DFT results

DFT-HSE06 run on manganese(III) arsenate [P21/c] (remark: without scattering by spins) finished: κL along a at 300 K (HSE06, BTE) = 3.55 W/(m K), κL along b at 300 K (BTE, HSE06) = 3.07 W/(m K), lattice thermal conductivity along the c axis at 300 K (BTE, HSE06) = 3.65 W/(m K), average isotopically pure lattice thermal conductivity at 300 K (BTE, HSE06) = 3.02 W/(m K), HSE06 BTE lattice thermal conductivity κL in the best-conducting direction at 300 K = 4.15 W/(m K)
DFT-HSE06 run on O6SnTi2 [P-31m] finished: κL along a at 300 K (HSE06, BTE) = 7.89 W/(m K), κL along b at 300 K (BTE, HSE06) = 7.89 W/(m K), lattice thermal conductivity along the c axis at 300 K (BTE, HSE06) = 7.56 W/(m K), HSE06 BTE mean free path Λ50 at 50% thermal conductivity accumulation at 300 K = 83.6 nm, average isotopically pure lattice thermal conductivity at 300 K (BTE, HSE06) = 7.83 W/(m K), proportion of heat-carrying phonon scattering due to 4-phonon interactions at 300 K (Peierls-Boltzmann equation, HSE06 hybrid functional) = 12.9 %
DFT-HSE06 run on La2O4Zn [Pnma] finished: κL along a at 300 K (HSE06, BTE) = 3.58 W/(m K), κL along b at 300 K (BTE, HSE06) = 4.33 W/(m K), lattice thermal conductivity along the c axis at 300 K (BTE, HSE06) = 2.62 W/(m K), HSE06 BTE mean free path Λ50 at 50% thermal conductivity accumulation at 300 K = 51.3 nm, average isotopically pure lattice thermal conductivity at 300 K (BTE, HSE06) = 3.52 W/(m K), proportion of heat-carrying phonon scattering due to 4-phonon interactions at 300 K (Peierls-Boltzmann equation, HSE06 hybrid functional) = 7.0 %
DFT-HSE06 run on delafossite CuGaO2 [R-3m] finished: κL along a at 300 K (HSE06, BTE) = 24.24 W/(m K), κL along b at 300 K (BTE, HSE06) = 24.24 W/(m K), lattice thermal conductivity along the c axis at 300 K (BTE, HSE06) = 44.75 W/(m K), HSE06 BTE mean free path Λ50 at 50% thermal conductivity accumulation at 300 K = 149.5 nm, average isotopically pure lattice thermal conductivity at 300 K (BTE, HSE06) = 31.60 W/(m K), proportion of heat-carrying phonon scattering due to 4-phonon interactions at 300 K (Peierls-Boltzmann equation, HSE06 hybrid functional) = 8.6 %
DFT-HSE06 run on monoclinic Cu2S3Si finished: κL along a at 300 K (HSE06, BTE) = 3.02 W/(m K), κL along b at 300 K (BTE, HSE06) = 2.47 W/(m K), lattice thermal conductivity along the c axis at 300 K (BTE, HSE06) = 3.06 W/(m K), HSE06 BTE mean free path Λ50 at 50% thermal conductivity accumulation at 300 K = 94.8 nm, average isotopically pure lattice thermal conductivity at 300 K (BTE, HSE06) = 2.78 W/(m K), proportion of heat-carrying phonon scattering due to 4-phonon interactions at 300 K (Peierls-Boltzmann equation, HSE06 hybrid functional) = 14.8 %; vs measured: thermal conductivity 1.2 W/(m K) (low-temperature allotrope, polycrystal, 298 K)
DFT-HSE06 run on ordered In0.5Ga0.5O [R-3m] (remark: without scattering by electrons, k-mesh untested; metallic, and in good metals electrons carry most of the heat; the lattice part leaves out scattering by electrons, so may be too high) finished: κL along a at 300 K (HSE06, BTE) = 20.80 W/(m K), κL along b at 300 K (BTE, HSE06) = 20.80 W/(m K), lattice thermal conductivity along the c axis at 300 K (BTE, HSE06) = 12.12 W/(m K), average isotopically pure lattice thermal conductivity at 300 K (BTE, HSE06) = 18.00 W/(m K), HSE06 BTE lattice thermal conductivity κL in the best-conducting direction at 300 K = 20.80 W/(m K)
HSE06+D3 run on α-VO(SO4) [P4/n] (remark: without scattering by spins) finished: κL along a at 300 K (HSE06, BTE) = 15.11 W/(m K), κL along b at 300 K (BTE, HSE06) = 15.11 W/(m K), lattice thermal conductivity along the c axis at 300 K (BTE, HSE06) = 4.29 W/(m K), HSE06 BTE lattice thermal conductivity κL in the best-conducting direction at 300 K = 15.11 W/(m K), average isotopically pure lattice thermal conductivity at 300 K (BTE, HSE06) = 11.54 W/(m K)
DFT-HSE06 run on CaCeV2O8 [I-4m2] finished: κL along a at 300 K (HSE06, BTE) = 4.34 W/(m K), κL along b at 300 K (BTE, HSE06) = 4.34 W/(m K), lattice thermal conductivity along the c axis at 300 K (BTE, HSE06) = 6.35 W/(m K), HSE06 BTE mean free path Λ50 at 50% thermal conductivity accumulation at 300 K = 17.0 nm, average isotopically pure lattice thermal conductivity at 300 K (BTE, HSE06) = 5.02 W/(m K), proportion of heat-carrying phonon scattering due to 4-phonon interactions at 300 K (Peierls-Boltzmann equation, HSE06 hybrid functional) = 7.9 %
DFT-HSE06 run on Ca3Ga2N4 [C2/c] finished: κL along a at 300 K (HSE06, BTE) = 4.32 W/(m K), κL along b at 300 K (BTE, HSE06) = 4.21 W/(m K), lattice thermal conductivity along the c axis at 300 K (BTE, HSE06) = 5.34 W/(m K), HSE06 BTE mean free path Λ50 at 50% thermal conductivity accumulation at 300 K = 37.3 nm, average isotopically pure lattice thermal conductivity at 300 K (BTE, HSE06) = 4.66 W/(m K), proportion of heat-carrying phonon scattering due to 4-phonon interactions at 300 K (Peierls-Boltzmann equation, HSE06 hybrid functional) = 10.8 %
DFT-HSE06 run on Ag2GeTe4Zn [I-4] finished: κL along a at 300 K (HSE06, BTE) = 1.56 W/(m K), κL along b at 300 K (BTE, HSE06) = 1.56 W/(m K), lattice thermal conductivity along the c axis at 300 K (BTE, HSE06) = 1.58 W/(m K), HSE06 BTE mean free path Λ50 at 50% thermal conductivity accumulation at 300 K = 78.7 nm, average isotopically pure lattice thermal conductivity at 300 K (BTE, HSE06) = 1.58 W/(m K), proportion of heat-carrying phonon scattering due to 4-phonon interactions at 300 K (Peierls-Boltzmann equation, HSE06 hybrid functional) = 22.2 %
DFT-HSE06 run on Ca2Ta2O7 [Fd-3m] finished: κL along a at 300 K (HSE06, BTE) = 3.20 W/(m K), κL along b at 300 K (BTE, HSE06) = 3.20 W/(m K), lattice thermal conductivity along the c axis at 300 K (BTE, HSE06) = 3.20 W/(m K), HSE06 BTE mean free path Λ50 at 50% thermal conductivity accumulation at 300 K = 12.4 nm, average isotopically pure lattice thermal conductivity at 300 K (BTE, HSE06) = 3.21 W/(m K), proportion of heat-carrying phonon scattering due to 4-phonon interactions at 300 K (Peierls-Boltzmann equation, HSE06 hybrid functional) = 18.4 %
DFT-HSE06 run on TlZnGaO4 [R3m] finished: κL along a at 300 K (HSE06, BTE) = 15.31 W/(m K), κL along b at 300 K (BTE, HSE06) = 15.31 W/(m K), lattice thermal conductivity along the c axis at 300 K (BTE, HSE06) = 11.61 W/(m K), HSE06 BTE mean free path Λ50 at 50% thermal conductivity accumulation at 300 K = 131.2 nm, average isotopically pure lattice thermal conductivity at 300 K (BTE, HSE06) = 14.20 W/(m K), proportion of heat-carrying phonon scattering due to 4-phonon interactions at 300 K (Peierls-Boltzmann equation, HSE06 hybrid functional) = 7.0 %
DFT-HSE06 run on Al2Ca5Sb6 [Pbam] finished: κL along a at 300 K (HSE06, BTE) = 1.17 W/(m K), κL along b at 300 K (BTE, HSE06) = 1.06 W/(m K), lattice thermal conductivity along the c axis at 300 K (BTE, HSE06) = 2.41 W/(m K), HSE06 BTE mean free path Λ50 at 50% thermal conductivity accumulation at 300 K = 15.1 nm, average isotopically pure lattice thermal conductivity at 300 K (BTE, HSE06) = 1.56 W/(m K), proportion of heat-carrying phonon scattering due to 4-phonon interactions at 300 K (Peierls-Boltzmann equation, HSE06 hybrid functional) = 8.6 %; vs measured: thermal conductivity 1.5 W/(m K) (polycrystal, 305 K, less the electrons' part)
DFT-HSE06 run on ordered Mg0.2Hg0.8S [I-4m2] finished: κL along a at 300 K (HSE06, BTE) = 1.85 W/(m K), κL along b at 300 K (BTE, HSE06) = 1.85 W/(m K), lattice thermal conductivity along the c axis at 300 K (BTE, HSE06) = 1.27 W/(m K), HSE06 BTE mean free path Λ50 at 50% thermal conductivity accumulation at 300 K = 18.3 nm, average isotopically pure lattice thermal conductivity at 300 K (BTE, HSE06) = 1.68 W/(m K), four-phonon contribution to the total scattering rate of heat-carrying phonons at 300 K (HSE06) = 31.1 %